Simulation summary

[DFT-HSE06] CsGeI3 (space group R3m): density = 4.312 g/cm³, mean distance to the nearest neighbour = 3.046 Å, lattice constant a = 8.467 Å, lattice constant c = 10.91 Å, mean distance from the I site to its first shell of neighbours = 2.748 Å; vs lab value: a = 8.358, c = 10.61 Å (293 K, diffraction)
[DFT-HSE06] Mn4S3Se (space group Cm), on the lattice of Cd4S3Se: calculated band gap = 1.8 eV
[PET-OMat-S (machine-learned potential)] MnPd₅P (space group P4/mmm), with the lattice vectors of MnNi₅P (remark: without LO-TO splitting): highest zone-center phonon frequency = 536 cm-1
[DFT-r2SCAN] MgAl₂TiO₆ (space group R3), uniaxial ε_[0001] = -3.6%, ε_⊥ = 0: calculated smallest direct gap = 3.845 eV
[optB88-vdW] YPtAg (space group Cmcm): volume = 21 Å³/atom
[DFT-PBEsol] Ba₂CdO₃ (space group Immm): lowest optical phonon at the zone centre (negative if imaginary) = -133.3 cm⁻¹, mean electronic relative permittivity = 5.017, long-wavelength refractive index (mean over directions) = 2.240
[DFT-PBEsol] In₁₀PN (space group P2/m): formation energy = 0.1 eV/atom
[DFT (LDA)] Cd₂SnPbPAs₃ (space group P1): volume = 27 Å³/atom